First-principles data

DFT-r2SCAN gives a (110) film of In4Eu (around 9 angstroms thick, outermost indium swapped out for thallium) a calculated band gap of 0.00 eV.
r2SCAN+SOC gives RhLa2As2 (P63/mmc) a calculated band gap of 0.00 eV.
DFT-HSE06 predicts that Ba2Cu3BiO6 (P4/mmm) has a calculated band gap of 0.00 eV.
DFT-HSE06 predicts that a (1 0 0) slab of β-tungsten monoboride (film thickness 4.7 Å) has a calculated band gap of 0.00 eV. In experiments on bulk WB (Cmcm), the band gap is 0 eV (a metal, no gap).
HSE12s predicts that the (100) surface of BaZrN2 (P4/nmm) (10.3 Å film) has a calculated band gap of 1.98 eV. As measured, bulk BaZrN2 (P4/nmm) has a band gap of 1.97 eV (polycrystal, optical absorption edge).
DFT-HSE06 gives AlGa2InP4 (P3m1) a calculated band gap of 1.85 eV.
DFT-PBEsol gives BaIrAs2 (Cmcm) a calculated band gap of 0.00 eV.
DFT-PBEsol predicts that a (100) film of strontium trisulfide (around 13 angstroms thick, outermost sulfur swapped out for tellurium) has a calculated band gap of 1.23 eV.
HISS+SOC gives a (010) film of GaNi2P (about 8 Å thick, orientation given in the ordered crystal's axes, with antimony in place of the outermost phosphorus) a calculated band gap of 0.00 eV.
DFT-PBEsol predicts that a (1 0 1) slab of scheelite-type yttrium orthovanadate (film thickness 4.6 Å) has a calculated band gap of 3.43 eV. In experiments on bulk YVO4 (I41/amd), the optical gap is 4.0 eV (approximate absorption edge).
HISS gives a (11-20) slab of Y2SSeH2 (P-3m1) (film thickness 3.8 Å) a calculated band gap of 2.79 eV.
DFT-HSE06 gives Sr2NF (Fd-3m) a calculated band gap of 2.48 eV.
DFT-r2SCAN gives Nb3GaN (Cmcm) a calculated band gap of 0.00 eV.
DFT-PBEsol gives SnTa2 (I4/mmm) a calculated band gap of 0.00 eV.
HISS predicts that the (001) surface of Ti2V3C4 (C2/m) (12.7 Å film) has a calculated band gap of 0.00 eV.
HSEsol gives Zn3MgHg2Be6Te12 (Cm) a calculated band gap of 1.50 eV.
PBEsol+DMFT predicts that Ga2Mn2Se5 (P-3m1) (remark: not the ground state) has a calculated band gap of 0.56 eV.
DFT-HSE06 predicts that CoV (Pm-3m) has a calculated band gap of 0.00 eV.
DFT-HSE06 gives Nb8Au (I4/mmm) a calculated band gap of 0.00 eV.
HISS+SOC predicts that AuKCl2 (C2/m) has a calculated band gap of 5.46 eV.
DFT-HSE06 gives a (0 1 0) slab of CrV4Ti (C2/m) (film thickness 10.4 Å) a calculated band gap of 0.00 eV.
HSE06+D3(BJ) predicts that PtVSe3Te (Pm) has a calculated band gap of 0.00 eV.
HSE12 gives a (1 1 0) slab of AlIn2P3 (Cmc21) (film thickness 11.9 Å) a calculated band gap of 2.64 eV.
DFT-HSE06 predicts that a (1 0 0) slab of NbFeGe2 (P4/nmm) (film thickness 7.2 Å) has a calculated band gap of 0.00 eV.